First-principles data

SrMgAl<sub>2</sub>Ge<sub>2</sub> in P-3m1, trigonal by PET-OMAD-S (machine-learned potential) => incompressibility 48 GPa
Cd<sub>2</sub>Fe<sub>3</sub>Si in R-3m, rhombohedral by DFT-LDA (remark: doubtful: it includes the strain energy of another functional's geometry) => enthalpy of formation 0.10 eV atom⁻¹
K<sub>3</sub>Na<sub>6</sub>As<sub>2</sub>P in Immm, orthorhombic, +3% biaxial strain in the (010) plane by DFT (PBEsol) => energy difference ΔE with respect to the unstrained lattice 5.229 meV/atom, mean in-plane stress σ<sub>∥</sub> (positive = tensile) 1.115 GPa
Ta2O5 in Cmmm, +3.6% shear strain between [100] and [010] by r2SCAN meta-GGA => energy difference ΔE with respect to the unstrained lattice 0.877 meV/atom, τ 0.575 GPa
orthorhombic SiS<sub>2</sub>, -1.5% uniaxial strain along [100] by PET-OMat-S+D3(BJ) (machine-learned potential) => atomic volume 23.6 Å³/atom; vs experiment: unstrained SiS2 (Ibam): volume 24.65 Å³/atom (diffraction)
ordered Hf<sub>0.5</sub>Zr<sub>0.5</sub>Ge in Pm, monoclinic by rev-vdW-DF2 => N(E) within ~0.4 eV of E<sub>F</sub> 0.369 states/eV per atom
ordered W<sub>0.5</sub>Mo<sub>0.5</sub>S<sub>2</sub> in R3m, rhombohedral by DD-RSH-CAM => calculated minimum vertical band gap 1.917 eV; vs experiment: W0.5Mo0.5S2 (alloy, P63/mmc): smallest direct gap 1.85 eV (photoluminescence)
Ca<sub>3</sub>N<sub>2</sub> in P-3m1, trigonal by r2SCAN meta-GGA => atomic volume 17.1 Å³/atom
ordered Ga<sub>0.25</sub>Al<sub>0.75</sub>N in P3m1, trigonal, -1.2% uniaxial strain along [0001] by r2SCAN meta-GGA => a 3.133 Å, c-axis length 9.953 Å, crystal density 4.058 g/cc, average nearest-neighbour interatomic distance 1.891 Å, shortest Ga–neighbor distance in the first coordination shell 1.921 Å, longest Ga–neighbour distance in the first coordination sphere 1.960 Å
FeB-type MnB in Pnma, +1% biaxial strain in the (100) plane by r2SCAN meta-GGA => N(E) within ~0.2 eV of E<sub>F</sub> 0.212 states/eV per atom, spin polarization around the Fermi energy -21.15 %, largest single-site spin moment (m<sub>max</sub>) 2.232 μ_B, energy difference ΔE with respect to the unstrained lattice 2.821 meV/atom, mean in-plane stress σ<sub>∥</sub> (positive = tensile) 5.371 GPa
CaLaZnCu in P3m1, trigonal by HSE06 hybrid DFT => N(E) within ~0.2 eV of E<sub>F</sub> 0.695 states/eV per atom
zinc-blende MnTe by optB88-vdW+SOC => net magnetization 2.46 Bohr magnetons per atom
MoO<sub>3</sub> in P6<sub>3</sub>, hexagonal, +2.4% biaxial strain in the (10-10) plane, other dimensions held by DFT (PBEsol) => lowest ω<sub>opt</sub>(Γ) (< 0 if imaginary) 144.2 cm⁻¹, mean high-frequency relative permittivity 6.088, polarization-averaged long-wavelength refractive index 2.467; vs experiment: unstrained MoO3 (Pnma): electronic permittivity 5.31, refractive index 2.3
RuRhGa<sub>2</sub> in P4/mmm, tetragonal by HSE06 hybrid DFT => atomic volume 13.4 Å³/atom
CoSb<sub>3</sub> in Im-3, cubic, at 1.5 GPa by DFT (PBEsol) (remark: without LO-TO splitting) => highest Γ-point phonon frequency 283 cm⁻¹; vs experiment: CoSb3 (Im-3) at ambient pressure: highest zone-centre phonon 275 cm⁻¹ (infrared reflectivity)
ScZr<sub>2</sub>Ge<sub>6</sub> in P6/mmm, hexagonal by PET-OMat-S (machine-learned potential) => enthalpy of formation -0.16 eV atom⁻¹
HfIrGa in F-43m by DFT (PBEsol) => incompressibility 158 GPa
LiFeTi<sub>2</sub>O<sub>6</sub> in R3, rhombohedral by r2SCAN+rVV10 (remark: not the ground state) => atomic volume 10.0 Å³/atom
TiAl<sub>3</sub> in Pm-3m, cubic, at 12 GPa by EAM (force field) => lowest ω<sub>opt</sub>(Γ) (< 0 if imaginary) 202.5 cm⁻¹
PdAg8 in I4/mmm by r2SCAN meta-GGA => atomic volume 17.0 Å³/atom
SrLaAgCu in F-43m, cubic by PET-OMat-S (machine-learned potential) => Hill shear modulus 19.29 GPa, Young's modulus E in the Hill approximation 50.19 GPa, single-crystal elastic constant C11 65.97 GPa, single-crystal elastic constant C12 29.99 GPa, single-crystal elastic constant C44 20.21 GPa, ν<sub>H</sub> 0.301
La<sub>3</sub>LuAg<sub>4</sub>O<sub>4</sub> in I4mm, tetragonal by optPBE-vdW => N(E) within ~0.4 eV of E<sub>F</sub> 0.226 states/eV per atom
β-InSe in P6<sub>3</sub>/mmc, hexagonal, -1% uniaxial strain along [11-20] by HSE06+D3 => calculated band gap 1.34 eV; vs experiment: unstrained InSe (P63/mmc): band gap 1.34 eV (12 K, photoluminescence)
monoclinic NiWO<sub>4</sub>, +2% biaxial strain in the (001) plane, other dimensions held by PBEsol0 (remark: not the ground state) => calculated band gap 4.35 eV; vs experiment: unstrained NiWO4 (wolframite, P2/c): band gap 2.97 eV
RhBiSe in P2<sub>1</sub>3, cubic, on the lattice of RhSbSe by evGW@r2SCAN => calculated band gap 1.04 eV
CuAlSTe in Cc, monoclinic, +2% biaxial strain in the (001) plane by r2SCAN meta-GGA (remark: without LO-TO splitting) => highest Γ-point phonon frequency 404 cm⁻¹
RbHgScF6 in P312, -2.4% uniaxial strain along [11-20] by r2SCAN meta-GGA => energy difference ΔE with respect to the unstrained lattice 0.761 meV/atom, uniaxial stress (+ tensile, − compressive) -0.501 GPa
AgO in P4<sub>2</sub>/mmc, tetragonal by r2SCAN meta-GGA => room-temperature resistivity 106.3 μΩ cm
Pd<sub>2</sub>Si<sub>3</sub> in P6<sub>3</sub>/mmc, hexagonal, on the lattice of Ni2Si3 by r2SCAN+rVV10 => N(E) within ~0.2 eV of E<sub>F</sub> 0.202 states/eV per atom
VCu<sub>3</sub> in Fm-3m, cubic by SevenNet-l3i5 (machine-learned potential) => incompressibility 153 GPa
ordered PbGe<sub>1.5</sub>Si<sub>1.5</sub> in Pm, monoclinic by AM05 => calculated band gap 0.00 eV
In4C2SSe in I-4 by DFT (PBEsol) => incompressibility 82 GPa